{"compound": "rock-salt SrS", "space_group": "Fm-3m", "method": "r2SCAN+D3", "static dielectric constant κ": 10.2, "observed": "static permittivity 9.4"}
{"compound": "rhombohedral Tl2O", "space_group": "R-3m", "method": "revTPSS", "a-axis length [Å]": 3.506, "unit-cell parameter c [Å]": 38.089, "observed": "a = 3.516, c = 37.67 Å (trigonal)"}
{"compound": "hexagonal In2BP3O12", "space_group": "P6_3/m", "method": "B3LYP", "calculated E_g^dir [eV]": 6.10}
{"compound": "defect chalcopyrite CdGa2S4", "method": "r2SCANh", "volume [A^3/atom]": 22.8, "observed": "volume 22.37 Å³/atom (diffraction)"}
{"compound": "rock-salt CrN", "space_group": "Fm-3m", "method": "B3LYP", "heat of formation [eV atom⁻¹]": -0.75, "observed": "formation enthalpy -29.8 kcal/mol (298 K)"}
{"compound": "jadarite NaLiHSiB3O8", "method": "LDA", "calculated E_g^dir [eV]": 5.40}
{"compound": "trigonal Mg3Bi2", "method": "RPBE", "volume [A^3/atom]": 29.5}
{"compound": "rhombohedral Cs4PbBr6", "method": "r2SCAN", "remark": "without LO-TO splitting", "maximum zone-center phonon frequency (no LO-TO splitting) [cm^-1]": 122, "observed": "Cs4PbBr6 (R-3c): highest zone-centre phonon 126 cm⁻¹ (film, Raman spectroscopy)"}
{"compound": "full-Heusler Ni2NbGa", "method": "PBE", "a-axis length [Å]": 5.989, "observed": "a = 5.956 Å (experimental value quoted from Waki et al.)"}
{"compound": "tetragonal TmNi2B2C", "space_group": "I4/mmm", "method": "PBE", "volume [A^3/atom]": 10.7}
{"compound": "Ag2GeS3", "space_group": "Cmc21", "method": "BEEF-vdW", "heat of formation [eV atom⁻¹]": -0.23, "observed": "formation enthalpy -198 kJ/mol (298 K, EMF)"}
{"compound": "cotunnite-type SrH2", "method": "LAK", "calculated band gap E_g [eV]": 3.88}
{"compound": "rock-salt TiC", "space_group": "Fm-3m", "method": "r2SCAN", "E_coh [eV atom⁻¹]": 7.13, "observed": "cohesive energy 7.1 eV per atom (cubic, atomization energy from thermochemical data at 298 K)"}
{"compound": "monoclinic Ba2GaSe4", "space_group": "P2_1/c", "method": "LDA", "heat of formation [eV atom⁻¹]": -1.46}
{"compound": "tetragonal NH6AsO4", "space_group": "I-42d", "method": "HSE06", "calculated band gap E_g [eV]": 6.31}
{"compound": "K3B6O10Br", "space_group": "R3m", "system": "on the r2SCAN structure", "method": "G0W0 from PBE", "calculated E_g^dir [eV]": 8.33}
{"compound": "tetragonal Mn3Ta2O8", "space_group": "I4_1/a", "method": "revPBE", "spin moment of manganese [μ_B]": 4.13}
{"compound": "TbPO4", "space_group": "I41/amd", "method": "HSEsol", "C33 [GPa]": 397, "C44 [GPa]": 76.4, "C66 [GPa]": 16.6}
{"compound": "β-brass (CuZn)", "method": "PBE+D3", "bulk elastic modulus [GPa]": 136, "observed": "bulk modulus 116 GPa"}
{"compound": "orthorhombic Ru2Si3", "space_group": "Pbcn", "method": "r2SCAN+D3", "a-axis length [Å]": 11.028, "unit-cell parameter b [Å]": 8.913, "unit-cell parameter c [Å]": 5.512, "observed": "a = 10.991, b = 8.905, c = 5.495 Å (diffraction, on the paper's own axes)"}
{"compound": "wolframite-type MgWO4", "space_group": "P2/c", "method": "PBE+U", "isotropic shear modulus [GPa]": 62.3, "Young's modulus (isotropic average) [GPa]": 162, "isotropic transverse contraction ratio": 0.298, "C11 [GPa]": 210, "C12 [GPa]": 88.8, "C13 [GPa]": 91.9}
{"compound": "CuH", "space_group": "P63mc", "method": "PBE0", "heat of formation [eV atom⁻¹]": 0.04, "observed": "formation enthalpy 5.1 kcal/mol, or 0.111 eV/atom (298 K)"}
{"compound": "rutile ZnF2", "space_group": "P4_2/mnm", "method": "r2SCAN+D3", "isotropic shear modulus [GPa]": 35.7, "Young's modulus (isotropic average) [GPa]": 97.5, "isotropic transverse contraction ratio": 0.364, "C11 [GPa]": 132, "C12 [GPa]": 110, "C13 [GPa]": 99.5, "observed": "shear modulus 39.33 GPa (rutile, 298 K, Hill average of single-crystal constants, ultrasonic pulse), Poisson's ratio 0.341 (rutile, 298 K, Hill average of single-crystal constants, ultrasonic pulse), C11 125.5 GPa, C12 91.8 GPa, C13 83 GPa"}
{"compound": "orthorhombic CsSmGeSe4", "space_group": "P2_12_12_1", "method": "BEEF-vdW", "a-axis length [Å]": 6.872, "unit-cell parameter b [Å]": 7.237, "unit-cell parameter c [Å]": 18.898, "observed": "a = 6.707, b = 7.067, c = 18.334 Å (298 K, diffraction, on the paper's own axes)"}
{"compound": "1T-VSe2", "space_group": "P-3m1", "method": "BLYP", "remark": "it relaxed far from the starting structure", "total magnetic moment per atom [μB per atom]": 0.35}
{"compound": "rock-salt PbTe", "space_group": "Fm-3m", "method": "r2SCAN+D3", "TO phonon frequency at Γ [cm^-1]": 32.0, "observed": "zone-centre TO phonon 32 cm⁻¹"}
{"compound": "orthorhombic GdPt", "space_group": "Pnma", "method": "revPBE+D3", "heat of formation [eV atom⁻¹]": -1.16, "observed": "formation enthalpy -218.6 kJ/mol, or -1.133 eV/atom (powder, direct synthesis calorimetry)"}
{"compound": "hexagonal CaTa4O11", "space_group": "P6_322", "method": "PBE0", "optical permittivity ε_opt": 4.34}
{"compound": "pyrite-type PtSb2", "space_group": "Pa-3", "method": "r2SCAN+rVV10", "longitudinal wave velocity v_l [km/s]": 4.53, "transverse sound speed c_T [km/s]": 2.60, "T_Debye [K]": 302, "observed": "Debye temperature 325 K (single crystal, 300 K, calorimetric, approximate, n-type, n = 2.26e18 cm-3 at 77 K, heat capacity)"}
{"compound": "CaF2-type CoSi2", "method": "MS2", "a-axis length [Å]": 5.320, "observed": "a = 5.364 Å (cubic)"}
{"compound": "antifluorite Na2Te", "method": "B3LYP", "a-axis length [Å]": 7.348, "observed": "a = 7.31 Å (fluorite, X-ray diffraction)"}
{"compound": "hexagonal YGa2", "space_group": "P6/mmm", "method": "SCAN", "volume [A^3/atom]": 20.6, "observed": "volume 21.10 Å³/atom (diffraction)"}